DFT results

Task: estimate the DFT-r2SCAN result for monoclinic HfTiMo₂C₄ in C2/m (-1% [010] uniaxial strain).
Answer: volume 11 Å³/atom

Task: estimate the SevenNet-0 (machine-learned potential) result for rhombohedral TaNbCN in R3m.
Answer: volume 11 Å³/atom

Task: estimate the DFT-PBEsol result for rhombohedral Li₈HfO₆ in R3̄ ((0001) biaxial strain, ε = +3%).
Answer: volume 9 Å³/atom

Q: What does DFT-PBEsol give for orthorhombic CeNiSn in Pnma?
A: The volume is 20 Å³/atom.
Experiment gives it a volume of 21.77 Å³/atom (diffraction).

Task: estimate the PW91 result for trigonal Sn₂ZnS₂Se in P3m1.
Answer: volume 31 Å³/atom

Q: What does DFT-PBEsol give for trigonal Se in P3₁21?
A: The volume is 24 Å³/atom.
In the lab, Se (P3121) shows a volume of 27.26 Å³/atom (diffraction).

Q: What does SevenNet-l3i5 (machine-learned potential) give for monoclinic InGa₃O₆ in Cm?
A: The volume is 12 Å³/atom.

Task: estimate the PET-OMat-S (machine-learned potential) result for monoclinic W₆C₅ in C2/m.
Answer: volume 11 Å³/atom

Q: What does PBEsol+D3(BJ) give for trigonal InAl₂NP₂ in P3m1?
A: The volume is 18 Å³/atom.

Task: estimate the PET-OMAD-S (machine-learned potential) result for trigonal GeSi₇C₈ in P3m1 (+1.5% [0001] uniaxial strain).
Answer: volume 11 Å³/atom

Task: estimate the DFT-PBE result for tetragonal Ga₅AsSb₄ in I4̄m2 ((110) biaxial strain, ε = +1%).
Answer: volume 29 Å³/atom

Task: estimate the DFT-r2SCAN result for trigonal RbAgI₂ in P3̄m1 (under 3 GPa pressure).
Answer: volume 34 Å³/atom

Task: estimate the PET-OMAD-S+D3(BJ) (machine-learned potential) result for trigonal HgZnSTe in P3m1.
Answer: volume 25 Å³/atom

Task: estimate the DFT-PBEsol result for cubic TlBi in Pm3̄m.
Answer: volume 29 Å³/atom

Q: What does RPBE give for orthorhombic PbZrO₃ in Amm2 ((100) biaxial strain, ε = +3%)?
A: The volume is 16 Å³/atom.
Experiment gives unstrained PbZrO3 (Amm2) a volume of 14.36 Å³/atom (diffraction).

Task: estimate the non-SCC DFTB (tight binding) result for orthorhombic SiO₂ in Cmce (+1% [010] uniaxial strain).
Answer: volume 17 Å³/atom
In experiments on unstrained SiO2 (P3221), the volume is 12.56 Å³/atom (298 K, diffraction).

Task: estimate the DFT-PBE result for monoclinic TaBiV₂O₁₀ in Pm.
Answer: volume 14 Å³/atom

Task: estimate the DFT-PBEsol result for orthorhombic GeSi₂O₆ in C222 ((010) biaxial strain, ε = +0.8%).
Answer: volume 15 Å³/atom

Q: What does DFT-PBE give for half-Heusler TiCoAs in F-43m (at 10 GPa)?
A: The volume is 14 Å³/atom.

Task: estimate the PBE+D3(BJ) result for HfSSe in P3m1 (P3m1 order with 50% unlike pairs).
Answer: volume 23 Å³/atom

Q: What does DFT-r2SCAN give for fcc Ir in Fm3̄m?
A: The volume is 14 Å³/atom.
In the lab, it shows a volume of 14.15 Å³/atom (diffraction).

Task: estimate the PET-OMAD-S (machine-learned potential) result for tetragonal BAlN₂ in P4̄m2 ((001) biaxial strain, ε = -0.5%).
Answer: volume 8 Å³/atom

Q: What does DFT-PBEsol give for tetragonal SrHfBi₂Sb₄ in P4/mmm (under 3 GPa pressure)?
A: The volume is 26 Å³/atom.

Task: estimate the vdW-DF-cx result for trigonal ScGe₂InTe₅ in P3m1.
Answer: volume 29 Å³/atom

Q: What does AM05 give for tetragonal CsPbBr₂Cl in P4/mmm ((110) biaxial strain, ε = -1%)?
A: The volume is 39 Å³/atom.

Task: estimate the DFT-PBE result for cubic NiAg in Pm3̄m.
Answer: volume 14 Å³/atom

Task: estimate the DFT-PBE result for tetragonal Cs₂SrV₄O₁₂ in P4/mmm (under 1.5 GPa pressure).
Answer: volume 19 Å³/atom
Experiment gives Cs2SrV4O12 (P4/mmm) at ambient pressure a volume of 18.41 Å³/atom (diffraction).

Q: What does DFT-PBEsol give for trigonal W₂MoO₉ in P3̄m1 ((0001) biaxial strain, ε = +1.5%)?
A: The volume is 14 Å³/atom.

Task: estimate the SevenNet-0 (machine-learned potential) result for tetragonal Cu₂Co₃Ni₃ in P4mm.
Answer: volume 11 Å³/atom

Task: estimate the PET-OMat-S (machine-learned potential) result for hexagonal Pt₃Zn₃Sn₂ in P6̄m2.
Answer: volume 17 Å³/atom

Q: What does LAK give for tetragonal Pb₅S₃Te₂ in I4/mmm?
A: The volume is 32 Å³/atom.

Task: estimate the DFT-PBEsol result for monoclinic Y₂Ta₂O₉ in C2/m.
Answer: volume 14 Å³/atom